DFT results

crystal; symmetry; case; theory; remark; result; experiment
Fe4MnV; P-6m2; -; DFT (PBE); doubtful; mean atomic volume 11.9 Å^3/atom; -
CoGeSc3Si; Pnma; -; DFT (PBE); -; largest on-site spin moment 0.000 μB; -
AsIV; -; atomically thin sheet; DFT (PBE); -; "mean nearest-neighbor separation 2.588 angstrom; vertical distance between the top and bottom atoms 3.033 angstrom; cell parameter a 3.747 angstrom; mean bond length between the I site and its 3 nearest neighbours 2.873 angstrom"; -
AuBi2PtSn6; C2; -; DFT (PBEsol); -; "volumetric mass density 9.994 g/cm^3; mean nearest-neighbor separation 2.822 angstrom; cell parameter a 6.550 angstrom; length of lattice vector b 11.86 angstrom; cell length c 6.513 angstrom; lattice angle β of the conventional cell 90.08 deg"; -
AlBN2; P3m1; at 5 GPa; r2SCAN meta-GGA; -; harmonic mean of the directional hole effective masses 0.864 m₀; -
Hf3N8Si3; C2; -; DFT (PBE); doubtful: it includes the strain energy of another functional's geometry; heat of formation -1.26 eV atom⁻¹; -
Hf2KO6Y; P4/mmm; -; PBE0; -; computed minimum direct energy gap 5.756 eV; -
α-GaPO4; P3121; at 4 GPa; HSEsol; -; computed minimum direct energy gap 6.979 eV; GaPO4 (P3121) at ambient pressure: band gap = 7.1 eV
ordered Sn0.5Ge0.5S; Cm; +1.5% biaxial (001) strain at constant perpendicular cell length; DFT-LDA; -; "total energy per atom referenced to zero strain 2.870 meV/atom; mean in-plane stress (negative in compression) 1.599 GPa"; -
CuNa3O3; P42/mnm; (110) plane strained biaxially by +0.75%; DFT-LDA; doubtful; conduction-band effective mass 2.19 m₀; -
HfSnTe8Zr2; Cm; -; PBE+D3(BJ); -; mean atomic volume 29.4 Å^3/atom; -
AuInLi2; F-43m; at 5 GPa; r²SCAN+SOC; -; frequency of the lowest Γ-point optical mode (negative values denote imaginary frequencies) 137.7 cm⁻¹; -